Computed values

1. scacchite (MnCl2) in R-3m: PBEsol spin contribution to the Mn magnetic moment 4.28 μB
2. zero-dimensional perovskite tetracesium lead hexabromide: r2SCAN+rVV10 (remark: the highest polar mode's) transverse optical phonon frequency at the Γ point 108 cm-1
3. α-boron suboxide: HSE06+D3 orientation-averaged shear modulus G 226 GPa, E (polycrystalline average) 520 GPa, ν (polycrystalline) 0.149, stiffness matrix element C11 638 GPa, stiffness matrix element C12 136 GPa, stiffness matrix element C13 51.2 GPa [measured: shear modulus = 204 GPa (isotropic average), Young's modulus = 459 GPa (ceramic, 298 K, with <1% B2O3, extrapolated to zero porosity)]
4. rutile FeF2 in P42/mnm: r²SCAN compression modulus 108 GPa [measured: bulk modulus = 100 GPa (rutile, single crystal, 298 K, isothermal, K' fixed at 4.65, X-ray diffraction compression)]
5. Mn2ZnAs2 in P-3m1: BLYP enthalpy of formation -0.03 eV/atom
6. EuRu4Sb12 in Im-3: HSE06 lattice parameter a 9.284 Å [measured: a = 9.282 Å (filled skutterudite)]
7. indium(III) nitride: PET-MAD, harmonic, on a structure that the potential relaxed and DFT didn't (remark: without LO-TO splitting) highest optical phonon frequency at Γ 572 cm-1 [measured: InN (F-43m): highest zone-centre phonon = 457 cm⁻¹ (film, Raman scattering)]
8. CeRu4Sb12 in Im-3: rVV10 spin contribution to the Ce magnetic moment 0.00 μB
9. skutterudite LaRu4P12: revPBE enthalpy of formation -0.67 eV/atom
10. cubic perovskite thallium manganese chloride in Pm-3m: r2SCAN+rVV10 enthalpy of formation -1.52 eV/atom
11. neodymium scandate in Pnma: revPBE compression modulus 149 GPa
12. 1T-titanium(IV) sulfide in P-3m1: optB88-vdW cell volume per atom 19.3 Å^3/atom [measured: volume = 18.96 Å³/atom (diffraction)]
13. FeB-type YNi: r2SCAN0 cell volume per atom 19.9 Å^3/atom [measured: volume = 20.34 Å³/atom (diffraction)]
14. BaAl4Se7 in Pc: r2SCAN+D3 computed smallest valence-to-conduction band separation at the same k-point 2.94 eV
15. double perovskite Ba2MgWO6 in Fm-3m: vdW-DF3-opt2 cell volume per atom 13.3 Å^3/atom [measured: volume = 13.35 Å³/atom (diffraction)]
16. Aurivillius-phase strontium bismuth niobate in Cmc21: BLYP computed band gap 2.80 eV [measured: band gap = 3.43 eV (powder, UV-visible absorption edge)]
17. scandium aluminate perovskite: rVV10 enthalpy of formation -3.47 eV/atom
18. strontium nitrate in Pa-3: PBE0 (remark: of the electrons alone, at long wavelengths) real part of the refractive index 1.53, birefringence 0.000 [measured: refractive index = 1.567 (cubic, at 589 nm)]
19. euclase (BeAlSiO4(OH)): BLYP orientation-averaged shear modulus G 90.1 GPa, E (polycrystalline average) 223 GPa, ν (polycrystalline) 0.236, stiffness matrix element C11 257 GPa, stiffness matrix element C12 73.7 GPa, stiffness matrix element C13 93.0 GPa
20. jacobsite (Mn ferrite): HSE06+D3 (remark: D3 may have made this false) compression modulus 182 GPa [measured: bulk modulus = 185 GPa (spinel)]
21. CuCd(SeO3)2 in P21/c: revPBE+D3 (remark: in its own antiferromagnetic order) magnetization M 0.00 μB/atom
22. spessartine garnet Mn3Al2Si3O12: optB88-vdW enthalpy of formation -2.65 eV/atom [measured: formation enthalpy = -5693.6 kJ/mol (spessartine, 298 K)]
23. ScCu2 in I4/mmm: PET-OMATPES (a learned potential that was trained on r2SCAN), at its own relaxed structure and not DFT's enthalpy of formation -0.24 eV/atom
24. β-manganese monosulfide: rVV10 computed band gap 0.91 eV
25. BaDy2CuO5 in Pnma: r2SCAN+D4 enthalpy of formation -3.06 eV/atom
26. alpha-copper indium diselenide: PBE0 cell volume per atom 24.8 Å^3/atom [measured: volume = 24.30 Å³/atom (293 K, diffraction)]
27. Ag2MoI4O14 in C2/c: optB88-vdW lattice parameter a 12.441 Å, lattice parameter b 5.719 Å, lattice constant c 17.500 Å, angle β between lattice vectors a and c 98.80 degrees
28. NbAu2 in P6/mmm: revPBE enthalpy of formation -0.14 eV/atom
29. V2CAs in P63/mmc: PBEsol spin contribution to the V magnetic moment 0.00 μB
30. C14 CaMg2: PBEsol enthalpy of formation -0.12 eV/atom [measured: formation enthalpy = -40.2 kJ/mol (Laves phase, 298 K, Sn solution calorimetry)]
31. CsMnBr3 in P63/mmc: AM05 cell volume per atom 33.4 Å^3/atom [measured: volume = 32.76 Å³/atom (diffraction)]
32. PrFe4P12 in Im-3: vdW-DF3-opt2 compression modulus 160 GPa